[PBEsol] Bi2GeS (I-42d) (remark: without LO-TO splitting): top zone-centre optical mode = 209 1/cm
[PBEsol] ZnTi5 (P-6m2), at the lattice parameters of MgTi5: DOS within ~0.2 eV of E_F = 1.046 states/eV per atom, orientationally averaged unscreened plasma frequency = 3.153 eV, intraband plasma energy for polarisation parallel to the basal plane = 3.542 eV, Drude plasma frequency for light polarized along c = 2.176 eV, directionally averaged resistivity–mean free path product = 15.43 10⁻¹⁶ Ω m², ab-plane ρ × λ = 12.40 10⁻¹⁶ Ω m²
[OFR2] Ti4MoAl3 (I4/mmm): volume per atom = 15.7 Å^3/atom
[r2SCAN] lithia (Li2O) (P-3m1): calculated E_g = 2.55 eV [experiment: Li2O (Fm-3m): band gap 8.0 eV (single crystal)]
[HSE06] LaAu2ZnSn (F222): DOS within ~0.4 eV of E_F = 0.425 states/eV per atom
[BLYP] NiIn2 (Fm-3m), +2% biaxial strain in the (001) plane: volume per atom = 22.3 Å^3/atom
[MACE-MPA-0 (machine-learned potential)] Hf4CuZn (P4/mmm) (remark: without LO-TO splitting): top zone-centre optical mode = 153 1/cm
[rVV10] tantalum(IV) sulfide (TaS2) (R-3m): volume per atom = 20.3 Å^3/atom [experiment: TaS2 (Fmm2): volume 35.06 Å³/atom (diffraction)]
[EAM (force field)] AgPd2Pt5 (Amm2): arithmetic mean of the Voigt and Reuss shear moduli = 59.92 GPa, Hill Young's modulus E_H = 166.3 GPa, highest Γ-point phonon frequency of the simulation cell = 213.8 1/cm, mixing enthalpy with respect to Amm2 Ag3Pt5 and Amm2 Pd3Pt5 = -1.319 meV atom⁻¹, Poisson's ratio (Voigt–Reuss–Hill average) = 0.388, polycrystalline longitudinal sound velocity = 4.285 km/s
[PBEsol+DMFT] Au2AgNiIn2 (C2), +3% equibiaxial strain in (010): highest long-lived on-site d-electron moment in the paramagnetic (PM) phase = 0.118 μ_B, maximum instantaneous local moment of a d shell = 0.981 μ_B, effective mass enhancement = 1.310
[r²SCAN+rVV10] SrRhNi (Imma): DOS within ~0.2 eV of E_F = 0.738 states/eV per atom
[AM05] C15 TiCr2, under uniaxial strain of +0.5% in the [111] direction: DOS within ~0.2 eV of E_F = 0.544 states/eV per atom